Computed values

Q: What does PET-OMAD-S (machine-learned potential) give for AlTaO4 (space group #12) (-3.6% biaxial strain in the (001) plane)?
A: The volume is 11.2 Å^3/atom.
Measurements on unstrained AlTaO4 (C2/m) find a volume of 11.73 Å³/atom (diffraction).